HSE06@PBE gives HfZrN2F2 (space group P-4m2) (+3% uniaxial strain along [110]) a computed energy band gap of 4.88 eV.
DFT-HSE06 predicts that Hg₇ZnSe₃Te₅ (space group R3m) has a computed energy band gap of 0.00 eV.
HSE06@PBE gives HgZnSSe (space group R3m) (-1% uniaxial strain along [0001]) a computed energy band gap of 1.23 eV.
DFT-PBE gives ordered Al₀.₇₅Ga₁.₂₅O₃ (space group P1) a computed energy band gap of 2.96 eV.
DFT-PBE predicts that a sheet of MoSeTe (remark: doubtful: the gap is so narrow that the bands may be crossed or inverted) has a computed energy band gap of 0.13 eV.
DFT (LDA) predicts that InGa2AlO6 (space group R3) (-3% uniaxial strain along [0001]) has a computed energy band gap of 2.64 eV.
HSE06@PBE gives YAlO₃ (space group R3̄) ((0001)-plane biaxial strain: +1.5%, cell clamped out of plane) a computed energy band gap of 6.47 eV.
GW (G0W0@PBE) gives InHF₂ (space group P4/mmm) a computed energy band gap of 3.17 eV.
HSE06@PBE gives Sr3As4 (space group Fdd2) (on the lattice of Sr3P4) a computed energy band gap of 1.02 eV.
DFT-PBEsol gives SnSiO4 (space group P21) (+1.5% uniaxial strain along [001], other dimensions held) a computed energy band gap of 3.10 eV.
WC gives ordered Cd₀.₂₅Zn₀.₇₅O (space group P3m1) (remark: doubtful: the gap is so narrow that the bands may be crossed or inverted) a computed energy band gap of 0.12 eV. In the lab, Cd0.25Zn0.75O (alloy, P63mc) shows a band gap of 2.46 eV (film, near-band-edge luminescence).
DFT-PBEsol predicts that ScNi₆AsP₃ (space group P6̄) (constrained to the ScRh₆AsP₃ lattice) has a computed energy band gap of 0.00 eV.
HSE03 gives WHfO₄ (space group Pmn2₁) a computed energy band gap of 0.00 eV.
HSE06@PBE gives In₂GaAlO₆ (space group P6̄m2) (-1.6% uniaxial strain parallel to [0001]) a computed energy band gap of 3.20 eV.
HSE06@PBE gives Mg₃Hg₃Se₅S (space group Cm) (+0.5% isotropic strain within the (001) plane) a computed energy band gap of 1.10 eV.
DFT-PBE gives BaSrRu₂O₆ (space group Imm2) (+0.5% isotropic strain within the (001) plane) a computed energy band gap of 0.00 eV.
HSEsol predicts that GaGe₂SbS₅ (space group P3m1) has a computed energy band gap of 0.59 eV.
DFT-PBE gives InNaO (space group P4/mmm) (+1% biaxial strain in the (001) plane) a computed energy band gap of 0.00 eV.
DFT-r2SCAN gives CoNiSi4 (space group P4/nmm) a computed energy band gap of 0.00 eV.
rSCAN gives FeSb (space group Cmcm) (+0.5% biaxial strain in the (001) plane) a computed energy band gap of 0.00 eV.
SCAN gives K₃Cl₂Br (space group P3̄m1) ((0001)-plane biaxial strain: +2%, cell clamped out of plane) a computed energy band gap of 5.06 eV.
HSE03 gives rutile TiO₂ (space group P4₂/mnm) (-1.2% isotropic strain within the (001) plane) a computed energy band gap of 3.12 eV. When unstrained TiO2 (rutile, P42/mnm) is measured, the band gap is 3.0 eV (bulk).
DFT-PBEsol predicts that Pb₃ZrTi₂O₉ (space group Pmm2) (+1% isotropic strain within the (100) plane) has a computed energy band gap of 2.03 eV.
DFT (LDA) gives iridarsenite (IrAs₂) a computed energy band gap of 0.85 eV. Measurements on it find an optical gap of 1.0 eV (298 K, approximate).